Computed values

formula & symmetry & system & method & remark & result & expt. \\
\hline
GdGa2AlO6 & R3 & - & MACE-MPA-0 (machine-learned potential) & - & elastic constant C$_{44}$ 61.59 GPa; Poisson's ratio ν$_H$ in the Hill approximation 0.307; longitudinal acoustic velocity (polycrystalline average) 6.290 km/s; transverse sound velocity v$_t$ of the polycrystalline aggregate 3.316 km/s; θ$_D$ from elastic constants 501.5 K & - \\
scandium niobate (ScNbO$_4$) & P-4m2 & at p = 6 GPa & PBEsol & - & calculated E$_g$ 1.82 eV & ScNbO4 (P2/c): optical gap 4.8 eV (from a fit with excitons, not a Tauc plot, at room temperature, by diffuse reflectance, on a powder) \\
Cl$_3$Ga$_4$N$_3$ & - & nanosheet, uniaxially strained by -1% along a shortest lattice vector & HSE06@PBE & - & calculated E$_g$ 3.73 eV & - \\
A15 IrTi$_3$ & Pm-3n & - & PBEsol & - & near-Fermi-level density of states (DOS, window half-width ≈ 0.2 eV) 1.349 states/eV per atom & - \\
Mn2NiCuSb2 & R3m & - & LDA & - & near-Fermi-level density of states (DOS, window half-width ≈ 0.2 eV) 0.475 states/eV per atom; spin polarization near the Fermi level -15.43 %; largest local magnetic moment (spin contribution) 3.653 μ_B & - \\
Al$_5$As$_4$Sb & R3m & +1.6% strain along the [0001] axis, no transverse cell relaxation & PET-OMat-S (machine-learned potential) & - & strain energy 2.555 meV atom⁻¹; applied uniaxial stress (σ > 0 for tension) 2.020 GPa & - \\
AsFeMn & P4/nmm & under biaxial strain of +0.5% in the (001) plane & PBEsol & - & (001) out-of-plane strain -0.313 % & - \\
CdS$_3$Sb & C2/m & - & PBE+D3(BJ) & - & mass per unit volume 4.663 g/cc; ⟨d$_{NN}$⟩ 2.428 angstrom; length of lattice vector a 6.524 angstrom; cell parameter along the b axis 11.30 angstrom; cell parameter along the c axis 6.745 angstrom; lattice angle β of the conventional cell 108.8 degrees & - \\
Ba$_2$Cl$_4$I$_2$Mg & I4/mmm & at p = 0.5 GPa & PET-MAD-S 1.6 (machine-learned potential) & - & average volume per atom 36.4 Å^3/atom & - \\
S$_2$Se$_2$SnV & P3m1 & - & r²SCAN & doubtful: it includes the strain energy of another functional's geometry & E$_{form}$ -0.62 eV/atom & - \\
BiNaSe$_2$ & P4/mmm & - & AM05 & - & average volume per atom 25.6 Å^3/atom & - \\
HZO (HfZrO$_4$) & P-4m2 & at p = 9 GPa & PET-OMat-S (machine-learned potential) & without LO-TO splitting & highest-frequency Γ mode without LO–TO splitting 671 cm-1 & - \\
C$_6$Si$_5$Ti & P3m1 & - & GFN1-xTB (tight binding) & - & calculated E$_g$ 0.53 eV & - \\
BaTaO3 & Pm-3m & - & LDA & - & average volume per atom 13.3 Å^3/atom & - \\
molybdenum diselenide (MoSe$_2$) & - & nanosheet, uniaxial strain of +0.5% in the sheet plane, transverse to the shortest primitive vector & HSE06 & - & ionization potential (IP) 5.71 eV & - \\
lithium scandate (LiScO$_2$) & R-3m & - & rigid-ion Morse (force field) & - & elastic constant C$_{44}$ 30.62 GPa; highest zone-center phonon frequency of the computed cell 708.7 cm-1; Poisson's ratio ν$_H$ in the Hill approximation 0.316; longitudinal acoustic velocity (polycrystalline average) 7.510 km/s; transverse sound velocity v$_t$ of the polycrystalline aggregate 3.892 km/s; θ$_D$ from elastic constants 598.2 K & - \\
Al$_5$As$_2$P$_3$ & R3m & - & PBEsol & - & mass per unit volume 2.928 g/cc; ⟨d$_{NN}$⟩ 2.386 angstrom; length of lattice vector a 3.927 angstrom; cell parameter along the c axis 48.10 angstrom; ⟨d$_{NN}$⟩ (Al site, 4-fold coordination) 2.405 angstrom & - \\
C$_7$Ta$_4$WZr$_2$ & Cm & - & r²SCAN & - & E$_{form}$ -0.72 eV/atom & - \\
Ag$_3$LaMn$_2$ & P6/mmm & - & PBEsol & - & net magnetization 1.19 Bohr magnetons per atom & - \\
In2SbBi & P21/m & +0.8% biaxial strain in the (001) plane & PBE & doubtful & strain energy 0.521 meV atom⁻¹ & - \\
BaCaTiZrO6 & F-43m & - & PBE & - & average volume per atom 13.5 Å^3/atom & - \\
Mg$_2$PtSi & P6$_3$/mmc & - & PET-OMAD-S (machine-learned potential) & - & E$_{form}$ -0.64 eV/atom & - \\
CaHf$_2$O$_6$Pb & P4mm & - & PBEsol & doubtful & m$_h$* (harmonic average over directions) 1.681 m0 & - \\
molybdenum ditelluride (MoTe$_2$) & - & nanosheet & r2SCAN+rVV10 & - & lowest Γ-point phonon frequency excluding acoustic modes (imaginary reported as negative) 118.0 cm-1 & - \\
Ag$_5$CuSn$_2$ & Pmm2 & under biaxial strain of +3% in the (001) plane & PBEsol & - & near-Fermi-level density of states (DOS, window half-width ≈ 0.2 eV) 0.255 states/eV per atom; mean biaxial stress (tension positive) 3.575 GPa & - \\
ScHf2TaO8 & I-4 & - & PBEsol & without LO-TO splitting & highest-frequency Γ mode without LO–TO splitting 792 cm-1 & - \\
C$_2$PbSi$_2$Sn & P3m1 & - & LDA & doubtful: it includes the strain energy of another functional's geometry & E$_{form}$ 0.07 eV/atom & - \\
Mo$_3$NbTa & R3m & under uniaxial strain of +1.2% in the [1-100] direction & PBE & - & length of lattice vector a 4.575 angstrom; cell parameter along the c axis 13.94 angstrom; mass per unit volume 11.15 g/cc; ⟨d$_{NN}$⟩ 2.745 angstrom; shortest Ta nearest-neighbour distance 2.770 angstrom; longest Ta–X distance (X = first-shell neighbor) 3.219 angstrom & - \\
GaSbSeTe$_2$ & - & nanosheet, in the InSbSeTe$_2$ lattice & HSE03 & doubtful & conduction band minimum below the vacuum level 4.53 eV & - \\
N$_2$PbZn$_2$ & P2/m & - & PET-OMat-S (machine-learned potential) & - & E$_{form}$ 0.50 eV/atom & - \\
LaNd & R-3m & +1.5% (0001) biaxial strain, out-of-plane dimension fixed & PBEsol & - & near-Fermi-level density of states (DOS, window half-width ≈ 0.2 eV) 8.138 states/eV per atom; average electron speed at the Fermi level 0.670 10⁵ m/s; spin polarization near the Fermi level 82.42 %; largest local magnetic moment (spin contribution) 3.527 μ_B & - \\
antiperovskite CCo$_3$Mg & Pm-3m & - & MACE-MPA-0 (machine-learned potential) & - & Hill shear modulus 79.37 GPa; aggregate Young's modulus Y (VRH) 205.5 GPa; elastic constant C$_{11}$ 301.4 GPa; elastic constant C$_{12}$ 99.39 GPa; elastic constant C$_{44}$ 67.49 GPa; Poisson's ratio ν$_H$ in the Hill approximation 0.295 & - \\